Q: What does DFT (PBEsol) give for barium ruthenium phosphide (BaRu2P2) [Fmmm]?
A: The density of electronic states g(E) within roughly 0.4 eV on either side of the Fermi level is 0.342 states/eV per atom.

Task: estimate the r2SCAN meta-GGA result for w-BN [P63mc] (-1.5% uniaxial strain along [11-20]).
Answer: V/N 6 Å3/atom
Measurements on unstrained BN (F-43m) find a volume of 5.91 Å³/atom (diffraction).

Q: What does WC give for the Ba-Lu-Pd-Ga compound BaLuPd2Ga2 [P-3m1]?
A: The computed bandgap is 0.0 eV.

Task: estimate the MS-B86bl result for Si4C3Ge [Pmm2] (biaxially strained by +2% in the (001) plane, cell otherwise fixed).
Answer: density of electronic states g(E) within roughly 0.2 eV on either side of the Fermi level 0.098 states/eV per atom and ⟨σ_∥⟩ (tension positive) 7.250 GPa

Task: estimate the rVV10 result for α-Bi2SeO5 (biaxially strained by +4.5% in the (001) plane, cell otherwise fixed).
Answer: computed bandgap 2.8 eV

Task: estimate the DFT-LDA result for cesium vanadium sulfide (CsVS3) [C222_1].
Answer: V/N 23 Å3/atom

Task: estimate the PBEsol+D3(BJ) result for cadmium telluride (CdTe) ([110] axis strained uniaxially by +3%).
Answer: energy relative to the unstrained structure 3.419 meV atom⁻¹ and tension-positive uniaxial stress 1.119 GPa

Q: What does DFT (PBEsol) give for Ba2SrSO6 [Fm-3m]?
A: The formation enthalpy is -2.3 eV atom⁻¹.

Q: What does HSE06 hybrid DFT give for the Rh-Cu-Sn compound Rh2CuSn [Fm-3m] (using the Rh2CuGe cell parameters)?
A: The frequency of the lowest Γ-point optical mode (negative values denote imaginary frequencies) is 230.6 cm-1.

Task: estimate the HSE06 hybrid DFT result for ordered Mg0.5Hg0.5S [P3m1].
Answer: computed E_g^dir 1.539 eV

Q: What does r2SCAN meta-GGA give for CsHgInF6 [P312]?
A: The frequency of the lowest Γ-point optical mode (negative values denote imaginary frequencies) is 44.89 cm-1, the average electronic part of the relative permittivity is 2.126, the polarization-averaged long-wavelength refractive index is 1.458 and the optical anisotropy Δn (n_e − n_o) is -0.073.

Task: estimate the WC result for TlSbF6 [R-3m].
Answer: computed bandgap 4.4 eV

Q: What does DFT (PBEsol) give for zinc-blende AlN ([111] axis strained uniaxially by -1.5%) (remark: without LO-TO splitting)?
A: The maximum zone-center phonon frequency (no LO-TO splitting) is 668 cm-1.
In experiments on AlN (F-43m), the highest zone-centre phonon is 646 cm⁻¹ (film, infrared spectroscopic ellipsometry).

Q: What does PET-MAD-S 1.6 (machine-learned potential) give for the Y-Pd-Au compound YPdAu4 [R3m]?
A: The frequency of the lowest Γ-point optical mode (negative values denote imaginary frequencies) is 27.44 cm-1.

Q: What does optB86b-vdW give for Ti2Nb4NiRu5 [I4/mmm] (remark: doubtful: it includes the strain energy of another functional's geometry)?
A: The formation enthalpy is -0.3 eV atom⁻¹.

Task: estimate the MACE-MPA-0 (machine-learned potential) result for barium ruthenium silver carbide (Ba2RuAgC) [P4/mmm].
Answer: formation enthalpy 0.1 eV atom⁻¹